Ti3SiN2 (P6_3/mmc) / the RPA on the volume (on r2SCAN's orbitals) / V_0 (RPA): 11.35 Å^3/atom
bismuth palladium telluride (BiPd2Te2) (P6_3/mmc), (0001)-oriented surface / DFT (r2SCAN) / electron work function: 5.0 eV
Li2In2SiSe6 (Cc) / hybrid DFT (HSE06) / calculated E_g^dir: 2.46 eV / calculated fundamental gap including spin–orbit effects: 2.40 eV [lab value: optical gap 2.54 eV (at an unstated temperature)]
intermetallic Sc6TcPd5 (Cmmm), (132)-oriented surface / DFT (r2SCAN) / electron work function: 3.8 eV
intermetallic W11Al4 (P-1), (-113)-oriented surface / DFT (r2SCAN) / surface energy γ: 2.8 J/m²
Al31BN32 (P-43m) / DFT (r2SCAN) / calculated density: 3.27 g cm⁻³ / formation energy ΔE_cp relative to the most competing phases: 56 meV atom⁻¹ / crystal binding energy relative to isolated atoms: 5.80 eV atom⁻¹
yttrium scandium indium telluride (Y7ScIn8Te16) (R-3m), (0001)-oriented surface / DFT (r2SCAN) / surface energy γ: 0.1 J/m²
Ag16Zn8Si8Se31S (P1) / r2SCANh / E_f: -0.5 eV atom⁻¹
Cu16RuMo7O32 (P1) / DFT (r2SCAN) / magnetic moment per atom: 0.0 Bohr magnetons per atom
PrVO3 (P21/c) / r2SCAN+U / bulk elastic modulus: 183 GPa
Rb2TeSe4 (C2/m) / HSE06 with spin-orbit coupling / calculated energy gap: 1.6 eV
mercury zinc sulfide (Hg2ZnS3) (Cmc2_1), point defect S_i / the study of a defect in DD-RSH-CAM (with r2SCAN's lattice and size correction) / depth of the defect donor level below the conduction band edge (DD-RSH-CAM functional): 0.71 eV / deepest defect level from the nearest band edge (DD-RSH-CAM): 0.71 eV
ZnAlSbTe (Pmm2), (001)-oriented surface / r2SCAN+rVV10 (remark: may be polar) / surface energy γ: 0.7 J/m²
Li7Ni5V6O24 (P-1) / r2SCAN+U / calculated density: 4.18 g cm⁻³ / formation energy ΔE_cp relative to the most competing phases: 17 meV atom⁻¹ / electronic DOS g(E_F): 0.14 per eV per atom
intermetallic CoAl4 (Cmmm) / MS2 / calculated density: 3.69 g cm⁻³ / electronic DOS g(E_F): 0.20 per eV per atom
Cu4CdZnGe2S8 (P-42m) / DFT (r2SCAN) / G-modulus: 33 GPa / Young's modulus (Y): 87 GPa
intermetallic TmAu4 (I4/m), (301)-oriented surface / DFT (r2SCAN) / surface energy γ: 1.2 J/m²
Sc2GeO5 (C2/c), Zn on Sc's site / r2SCAN, against HSE06's band edges / energy of the defect's acceptor level (E_VBM = 0): 1.41 eV / distance of the deepest charge transition level from the closer band edge: 1.41 eV
copper indium tin selenide (CuInSnSe4) (I-4) / DFT (r2SCAN) / G-modulus: 18 GPa / Young's modulus (Y): 46 GPa
Bi16Ge16TcTe47 (P1) / hybrid DFT (HSE06) / calculated energy gap: 0.7 eV
Ag2HgGeTe3S (Cm) / HSE06 with spin-orbit coupling / calculated energy gap: 0.6 eV
CuZr3(P2O7)4 (P1) / DFT (r2SCAN) / V/N: 14 Å^3/atom
intermetallic YRh2Sn (I4/mmm) / DFT (r2SCAN) / magnetic moment per atom: 0.0 Bohr magnetons per atom
V3O7(OH) (P2_1/m) / hybrid DFT (HSE06) / calculated energy gap: 3.4 eV
β-GaS (P63/mmc) / vdW-DF3-opt2 / work function difference ΔΦ between the two faces of a free-standing layer: 0.00 eV
intermetallic SrAg2Bi2 (P4/nmm), (103)-oriented surface / r2SCAN+rVV10 / electron work function: 4.0 eV
intermetallic LaNiSn2 (Cmcm), (131)-oriented surface / DFT (r2SCAN) / adsorption energy of intact H2 (r²SCAN): -0.34 eV
Y3Si5ON9 (Pbcm) / DFT (r2SCAN) / V/N: 12 Å^3/atom [lab value: volume 11.82 Å³/atom (150 K, diffraction)]
double perovskite Sr2ErMoO6 / r2SCAN+rVV10 / E_f: -3.2 eV atom⁻¹
intermetallic TiZn2Ga (P4/mmm), (212)-oriented surface / DFT (r2SCAN) / surface energy γ: 1.9 J/m²
samarium rhodium carbide (SmRh3C) (Pm-3m) / DFT (r2SCAN) / E_f: -0.5 eV atom⁻¹
magnesium cadmium telluride (MgCdTe2) (I-42d), (110)-oriented surface / r2SCAN+rVV10 / surface energy γ: 0.4 J/m²